DFT results

Crystal, Symmetry, System, experimental value, Theory, Remark, Electron affinity [eV]
TlBS3, P21/c, "(010) surface, 11.8 Å film", -, DFT-LDA, -, 3.2
Ga2S2Se, Imm2, "(100) surface, 3.7 Å film", -, DFT-LDA, -, 3.7
CdPSe3, No. 148, "sheet, 1 ML", -, r2SCAN+D3(BJ), doubtful, 4.0
CdBe4S3Se2, No. 160, "(11-20) surface, 3.6 Å thin film", -, GGA-PBEsol, -, 3.2
LiCaP, No. 189, "(10-10) surface, 6.0 Å thin film", -, GGA-PBEsol, -, 2.3
NaLaO2, I41/amd, "(110) surface, 5.1 Å film", -, HSEsol, -, 1.6
SnGeSSe, No. 26, "(110) surface, 8.8 Å thin film", -, GGA-PBEsol, -, 4.0
zincblende AlAs, -, "(110) surface, 16.2 Å thin film", AlAs (F-43m): electron affinity = 3.5 eV (300 K), PBE+D3(BJ), -, 4.3
Hg5S3Te2, No. 160, "(11-20) surface, 4.4 Å thin film", -, GGA-PBE, -, 4.0
Ga5P2As2Sb, No. 119, "(100) surface, 4.0 Å thin film", -, GGA-PBEsol, -, 3.9
PbSbAsO6, No. 149, "(11-20) surface, 7.8 Å thin film", -, HSE06@PBE, -, 4.4
Mo4Se5STe2, -, sheet, -, GGA-PBEsol, doubtful, 3.7
Ga2NP, No. 31, "(100) surface, 3.5 Å thin film", -, GGA-PBE, -, 2.6
Y2O3, -, "(0001) film, thickness ~10 Å, Sc replacing the outermost Y atoms", -, GGA-PBEsol, -, 1.8
MgZn4O5, No. 12, "(100) surface, 13.0 Å thin film", "Zn0.8Mg0.2O (P63mc): electron affinity = 3.7 eV (film, UPS and UV-vis Tauc gap)", r2SCAN+D4, -, 4.7
HfZrP2Cl2, Pm, "sheet, 2 layers", -, r2SCAN+rVV10, doubtful, 5.6
Ga3NAs2, P3m1, "(11-20) surface, 7.5 Å film", -, GGA-PBEsol, -, 4.4
AlNbAs2Br2, Pm, "sheet, 2 layers", -, WC, doubtful, 5.2
Mg2Cd3SeTe4, No. 8, "(010) surface, 9.2 Å thin film", -, GGA-PBE, -, 3.8
rhombohedral In2O3, -, "(0001) surface, 4.9 Å thin film", In2O3 (Ia-3): electron affinity = 4.45 eV, DFT-LDA, -, 4.7
TiSiC2, No. 156, "(11-20) surface, 8.0 Å thin film", -, GGA-PBE, -, 3.6
scotlandite (PbSO3), -, "(010) surface, 8.0 Å thin film", -, r2SCAN+rVV10, -, 3.3
GaAlN2, No. 115, "(100) surface, 4.7 Å thin film", -, GGA-PBEsol, -, 4.0
rhombohedral perovskite LaGaO3, -, "(11-20) surface, 8.4 Å thin film", -, GGA-PBE, -, 3.5
SbRhS4, -, sheet, -, GGA-PBEsol, -, 5.5
Mg3HgSTe3, No. 156, "(11-20) surface, 6.7 Å thin film", -, PW91, -, 3.2
rock-salt AgBr, Fm-3m, "(001) surface, 8.8 Å film", AgBr (Fm-3m): electron affinity = 3.5 eV (p-type), GGA-PBE, -, 4.6
3R-MoS2, No. 160, "sheet, 5-layer", MoS2 (P63/mmc): electron affinity = 4 eV, rev-vdW-DF2, doubtful, 4.8
BaTeO3, P21/m, "(001) surface, 6.8 Å film", -, r²SCAN, -, 1.2
CuPt-ordered InGaSb2, -, "(11-20) surface, 11.2 Å thin film", -, DFT-LDA, -, 4.2
orthorhombic tridymite (SiO2), C2221, "(110) surface, 13.1 Å film", SiO2 (phase not stated): electron affinity = 0.9 eV, GGA-PBEsol, -, 4.7
Mg5ZnO6, No. 12, "(100) surface, 6.3 Å thin film", -, r²SCAN, -, 1.6